1. K2Mn3S4 (Ibam): r2SCAN maximum local magnetic moment 4.24 μB, magnetization 0.78 T
2. Li₃Fe₃Mo₂O₁₂ (I4̄m2, No. 119): r2SCAN+U (remark: the magnetic order is undecided) maximum local magnetic moment 3.95 μB, magnetization 0.26 T, magnitude of the spin polarisation of the Fermi-level density of states 22 %, FM stabilisation energy against the most favourable competing order -22 meV per magnetic atom
3. BaCo2P2 (I4/mmm): r2SCAN (remark: the magnetic order is undecided) maximum local magnetic moment 0.56 μB, magnetization 0.14 T, magnitude of the spin polarisation of the Fermi-level density of states 41 %, FM stabilisation energy against the most favourable competing order 1 meV per magnetic atom
4. Li₄Mn₂Sb₃ (Cc, No. 9): r2SCAN maximum local magnetic moment 4.30 μB, magnetization 0.52 T, magnitude of the spin polarisation of the Fermi-level density of states 100 %, FM stabilisation energy against the most favourable competing order 42 meV per magnetic atom
5. nickel trifluoride (R3̄, No. 148): PBE+U maximum local magnetic moment 1.72 μB, magnetization 0.25 T, FM stabilisation energy against the most favourable competing order 9 meV per magnetic atom
6. CsFe₂F₇ (P4/mmm, No. 123): PBE maximum local magnetic moment 3.79 μB, magnetization 0.00 T, FM stabilisation energy against the most favourable competing order -239 meV per magnetic atom
7. Cs₂Co₂O₅ (Cmce, No. 64): r2SCAN+rVV10 maximum local magnetic moment 2.63 μB, magnetization 0.00 T, FM stabilisation energy against the most favourable competing order -571 meV per magnetic atom
8. Ba2CoSiO6 (P21): r2SCAN+U maximum local magnetic moment 2.95 μB, magnetization 0.00 T, FM stabilisation energy against the most favourable competing order -3 meV per magnetic atom
9. Fe₃O₂(SO₄)₂ (P1̄, No. 2): r2SCAN maximum local magnetic moment 3.80 μB, magnetization 0.27 T, magnitude of the spin polarisation of the Fermi-level density of states 100 %, FM stabilisation energy against the most favourable competing order -149.4 meV per magnetic atom
10. Co₉Ni₇H₄ (R3m, No. 160): r2SCAN maximum local magnetic moment 2.00 μB, magnetization 1.26 T, magnitude of the spin polarisation of the Fermi-level density of states 70 %, FM stabilisation energy against the most favourable competing order 4 meV per magnetic atom
11. MnFeIn₂O₆ (P1, No. 1): r2SCAN+U maximum local magnetic moment 3.91 μB, magnetization 0.10 T, FM stabilisation energy against the most favourable competing order -72 meV per magnetic atom
12. NaCaCuFeO4 (Pmmm): r2SCAN+U maximum local magnetic moment 2.66 μB, magnetization 0.00 T, FM stabilisation energy against the most favourable competing order -4.4 meV per magnetic atom
13. iron(II) oxide (I4̄m2, No. 119): r2SCAN+rVV10 maximum local magnetic moment 3.05 μB, magnetization 0.00 T, FM stabilisation energy against the most favourable competing order -33 meV per magnetic atom [expt.: FeO (Fm-3m): ordered moment 4.03 μB (for Fe, for the composition Fe₀.₉₉O, at 8 K, by neutron diffraction, on a powder)]
14. UGa₂ (P6/mmm, No. 191): PBE maximum local magnetic moment 2.26 μB, magnetization 0.00 T, magnitude of the spin polarisation of the Fermi-level density of states 0.0 %, FM stabilisation energy against the most favourable competing order -41 meV per magnetic atom [expt.: ordered moment 3 μB (for U, give or take 0.2, by neutron diffraction, on a powder), saturation moment per atom 0.903 μB (hexagonal, single crystal, 4.2 K, easy direction)]
15. CuMo₂Cl₇ (P2₁/m, No. 11): r2SCAN+rVV10 maximum local magnetic moment 1.73 μB, magnetization 0.00 T
16. KCoAsO4 (R-3): r2SCAN+U+rVV10 maximum local magnetic moment 2.61 μB, magnetization 0.00 T, FM stabilisation energy against the most favourable competing order -1 meV per magnetic atom [expt.: saturation moment per atom 0.3143 μB (powder, in a saturating field, 2 K, SQUID magnetisation)]
17. La₄Co₄O₁₁ (Pm, No. 6): r2SCAN maximum local magnetic moment 2.22 μB, magnetization 0.00 T, FM stabilisation energy against the most favourable competing order -28 meV per magnetic atom
18. BaFeON (Cmce, No. 64): r2SCAN maximum local magnetic moment 3.03 μB, magnetization 0.00 T, FM stabilisation energy against the most favourable competing order -467 meV per magnetic atom
19. thulium orthochromite (Pnma, No. 62): PBE (remark: 4f moments left out) maximum local magnetic moment 2.25 μB, magnetization 0.00 T, FM stabilisation energy against the most favourable competing order -36 meV per magnetic atom [expt.: ordered moment 2.58 μB (for Cr, 4.2 K)]
20. Li₃Co₂O₅ (P1̄, No. 2): r2SCAN+U maximum local magnetic moment 0.83 μB, magnetization 0.00 T, FM stabilisation energy against the most favourable competing order -6 meV per magnetic atom
21. FeSn₂F₆ (C2, No. 5): r2SCAN+U maximum local magnetic moment 3.50 μB, magnetization 0.00 T, FM stabilisation energy against the most favourable competing order -1 meV per magnetic atom
22. Ca2FeTaO6 (Fm-3m): r2SCAN+U maximum local magnetic moment 4.00 μB, magnetization 0.00 T, FM stabilisation energy against the most favourable competing order -27.2 meV per magnetic atom
23. CuMn(BO3)2 (P-1): r2SCAN maximum local magnetic moment 2.48 μB, magnetization 0.27 T, FM stabilisation energy against the most favourable competing order -15 meV per magnetic atom
24. LiMnF₃ (Pna2₁, No. 33): PBE maximum local magnetic moment 4.11 μB, magnetization 0.00 T, FM stabilisation energy against the most favourable competing order -24 meV per magnetic atom